First-principles data

Task: estimate the HSE06+D3 result for neodymium(III) telluride (Pnma).
Answer: volume 30.8 Å³ per atom
Experiment gives it a volume of 31.72 Å³/atom (153 K, diffraction).

Q: What does r2SCAN0 give for chalcopyrite zinc tin antimonide?
A: The volume is 31.1 Å³ per atom.

Q: What does r2SCAN give for orthorhombic LaFeO3 (Pnma)?
A: The volume is 12.1 Å³ per atom.
When it is measured, the volume is 12.10 Å³/atom (50 K, diffraction).

Task: estimate the HSE06 result for Hg3AsS4Cl (P63mc).
Answer: volume 25.9 Å³ per atom

Q: What does PET-OMATPES (a learned potential that was trained on r2SCAN), at its own relaxed structure and not DFT's give for Co2MnGe (Fm-3m)?
A: The volume is 11.5 Å³ per atom.

Q: What does MS2 give for PrPt (Pnma)?
A: The volume is 23.8 Å³ per atom.

Task: estimate the HSE06+D3 result for orthorhombic perovskite sodium magnesium fluoride.
Answer: volume 10.9 Å³ per atom
In the lab, NaMgF3 (Pnma) shows a volume of 11.15 Å³/atom (50 K, diffraction).

Task: estimate the r2SCAN+rVV10 result for Ba3InS4Cl (I4/mcm).
Answer: volume 27.9 Å³ per atom
In experiments on Ba3InS4Cl (I4/mcm), the volume is 27.93 Å³/atom (296 K, diffraction).

Q: What does B3LYP give for B20 osmium monosilicide?
A: The volume is 14.0 Å³ per atom.
Experiment gives it a volume of 13.22 Å³/atom (diffraction).

Q: What does r2SCAN give for EuTiO3 (Pm-3m)?
A: The volume is 11.9 Å³ per atom.
When it is measured, the volume is 11.91 Å³/atom (diffraction).

Task: estimate the PBEsol result for Be2C (Fm-3m).
Answer: volume 6.7 Å³ per atom
When it is measured, the volume is 6.77 Å³/atom (diffraction).

Task: estimate the optB86b-vdW result for boron subphosphide (R-3m).
Answer: volume 8.8 Å³ per atom